| crystal | space group | case | method | remark | result | experiment |
|---|---|---|---|---|---|---|
| orthorhombic SrCuO2 | - | biaxially strained by -2% in the (010) plane | optPBE-vdW | doubtful: a missing or small moment may come from starting with too little spin, or none | theoretical band gap 0.00 eV | unstrained SrCuO2 (Cmcm): band gap = 1.42 eV (single crystal, 300 K, polarized absorption) |
| monoclinic AuAlS2 | C2 | - | PET-OMAD-S (machine-learned potential) | - | shear modulus (Hill average) 15.68 GPa; Young's modulus (Hill average) 40.59 GPa; Poisson's ratio (Hill average) 0.294; longitudinal speed of sound in a polycrystal 3.122 km/s; transverse speed of sound in a polycrystal 1.685 km/s; elastic Debye temperature 200.9 K | - |
| orthorhombic CSi7 | Pmm2 | - | r²SCAN | - | volume 17.3 Å³/atom | - |
| monoclinic GaAl3N3As | Cm | - | HSE06 | - | volume 13.3 Å³/atom | - |
| tetragonal Al3PSb2 | I-4m2 | biaxially strained by -1.5% in the (001) plane | PBEsol | - | theoretical band gap 0.76 eV | - |
| EuMn2Bi2 | P-3m1 | - | r²SCAN | not the ground state | transverse speed of sound in a polycrystal 1.691 km/s; elastic Debye temperature 180.3 K | - |
| orthorhombic lanthanum tantalate | - | - | r²SCAN | - | lowest optical phonon at the zone centre (negative if imaginary) 54.44 cm⁻¹ | - |
| ceria (CeO2) | Fm-3m | +1% biaxial strain in the (111) plane | r²SCAN | - | lattice constant a 5.451 Å; density 7.060 g/cm³; mean distance to the nearest neighbour 2.329 Å; shortest distance from Ce to its first shell of neighbours 2.329 Å; longest distance from Ce to its first shell of neighbours 2.371 Å; strain normal to the (111) plane -1.136 % | unstrained CeO2 (Fm-3m): density = 7132 kg/m³, or 7.132 g/cm³ (296 K); unstrained CeO2 (fluorite, Fm-3m): a = 5.411 Å (powder, after six TPR/OSC redox cycles, XRD) |
| rhombohedral CdB2GeO6 | R-3 | - | HISS | - | theoretical band gap 6.56 eV | - |
| rhombohedral Lu2FeZnO6 | R-3 | - | PBEsol | - | density of states within about 0.2 eV of the Fermi level 0.536 states/eV per atom; spin polarisation near the Fermi level -100 %; shear modulus (Hill average) 48.85 GPa; Young's modulus (Hill average) 131.7 GPa; elastic constant C11 284.8 GPa; elastic constant C12 157.2 GPa | - |
| orthorhombic TaCuAl | Imma | - | GAM | - | density of states within about 0.2 eV of the Fermi level 0.548 states/eV per atom | - |
| tetragonal TmAgSe2 | P-42_1m | - | r²SCAN | - | density of states within about 0.2 eV of the Fermi level 0.585 states/eV per atom; spin polarisation near the Fermi level -75.19 %; largest spin moment on one atom 1.702 μB | - |